At the hybrid DFT (HSE06) level, SnZn2GeAsSb3 [#1] (external pressure of 1 GPa) (remark: doubtful) shows a computed energy band gap of 0.5 eV.

Experimentally, unstrained Pb2GeSe4 (I-43d) has a band gap of 1.42 eV (optical). According to MS1, Pb2GeSe4 [#11] (at the lattice parameters of Ba2GeSe4) has a computed min. direct gap of 1.141 eV.

According to GW (G0W0@r2SCAN), GaCsBr6 [#1] has a computed energy band gap of 4.9 eV.

At the DFT (r2SCAN) level, Hf2Cr2C3 [#12] shows a near-Fermi-level density of states (DOS, window half-width ≈ 0.2 eV) of 0.579 states/eV per atom.

According to HSE06+D3, C2H6Zn [#14] (external pressure of 8 GPa) has a min. optical phonon freq. at Γ (imag. as negative) of 75.43 cm⁻¹.

According to DFT (r2SCAN), InY3N2 [#194] has an average volume per atom of 19 Å^3/atom.

According to r2SCAN+D3(BJ), AlBiH6 [#225] (remark: doubtful: it includes the strain energy of another functional's geometry) has a ΔE_f of 0.3 eV atom⁻¹.

According to DFT (r2SCAN), TiHfO4 [#129] (at the lattice parameters of HfZrO4) (remark: doubtful) has an orientationally averaged effective hole mass (harmonic average) of 0.627 m_e.

According to evGW0@r2SCAN, Ga2Al2As3Sb [R3m] has a computed energy band gap of 1.2 eV.

At the hybrid DFT (HSE06) level, Ga2Al2ScN5 [#44] (ordered, space group Imm2, 40% unlike pairs) shows a lattice constant a of 4.519 Å, a b of 22.62 Å, a unit cell dimension c of 3.195 Å, a theoretical density of 4.436 g/cm^3 and an average distance from each atom to its closest neighbor of 1.937 Å.

According to MS2, Ga3Zr [#139] has a near-Fermi-level density of states (DOS, window half-width ≈ 0.2 eV) of 0.272 states/eV per atom and a mean Fermi velocity ⟨v_F⟩ of 7.535 10⁵ m/s.

According to rev-vdW-DF2, Ir3Te4 [#166] has a ΔE_f of 0.0 eV atom⁻¹.

According to hybrid DFT (HSE06), Cu4IrTa [#216] has a ΔE_f of -0.1 eV atom⁻¹.

At the DFT (PBEsol) level, GaCr4 [#87] (at the lattice parameters of Fe4Ga) shows a near-Fermi-level density of states (DOS, window half-width ≈ 0.2 eV) of 1.159 states/eV per atom.

At the AM05 level, Sc4Ni3In [R-3m] (on the lattice of Sc4Pd3In) shows a near-Fermi-level density of states (DOS, window half-width ≈ 0.2 eV) of 0.712 states/eV per atom.

In experiments on C7H5Br2NO2 (P-1) at ambient pressure, the volume is 12.35 Å³/atom (293 K, diffraction). At the r2SCAN+D3(BJ) level, C7H5Br2NO2 [#2] (external pressure of 1.5 GPa) shows an average volume per atom of 11 Å^3/atom.

At the DFT (r2SCAN) level, Bi4In4HgTe [#160] shows a theoretical density of 7.066 g/cm^3, an average distance from each atom to its closest neighbor of 2.890 Å, a lattice constant a of 4.770 Å, a unit cell dimension c of 58.08 Å and an average nearest-neighbor distance at the 4-coordinate Bi site of 2.917 Å.

According to hybrid DFT (HSE06), La4As2SbBi [#10] has a near-Fermi-level density of states (DOS, window half-width ≈ 0.2 eV) of 0.062 states/eV per atom.

Experimentally, GaP (F-43m) has an electron mass of 0.25 m_e (n-type, cyclotron mass, B along [100], pulsed-field cyclotron resonance). According to DFT (r2SCAN), wurtzite GaP ([1-100], [11-20] shear strain component = +1.12%) (remark: doubtful) has an electron effective mass m* of 0.32 m_e.

According to DFT (PBEsol), Cs3SbBr6 [#225] has a ΔE_f of -1.4 eV atom⁻¹.

According to r2SCAN+D3(BJ), SbNO2H6 [Cmmm] has a near-Fermi-level density of states (DOS, window half-width ≈ 0.2 eV) of 0.611 states/eV per atom.

At the PET-OMAD-S (machine-learned potential) level, AlInSe2 [#8] shows a shear modulus (VRH average) of 14.64 GPa, a Hill-averaged Young's modulus of 36.23 GPa, a Poisson's ratio from the Hill-averaged bulk and shear moduli of 0.238, a speed of sound (longitudinal, polycrystalline) of 2.965 km s⁻¹, a transverse sound velocity v_t of the polycrystalline aggregate of 1.739 km s⁻¹ and a Debye temperature Θ_D from the average sound velocity of 194.5 K.

At the DFT (PBEsol) level, MgMn2Al5 [I4/mmm] shows a theoretical density of 3.723 g/cm^3, an average distance from each atom to its closest neighbor of 2.601 Å, a lattice constant a of 3.902 Å, a unit cell dimension c of 15.76 Å and an average nearest-neighbor distance at the 12-coordinate Mg site of 2.913 Å.

According to MACE-MPA-0 (machine-learned potential), Zn2Ti6C [#225] has a ΔE_f of -0.3 eV atom⁻¹.